Computed values

SnBr₂ (#141); HSE06; computed energy gap 1.7 eV; vs expt.: SnBr2 (Pnma): band gap = 3.5 eV (single crystal, 300 K, optical absorption)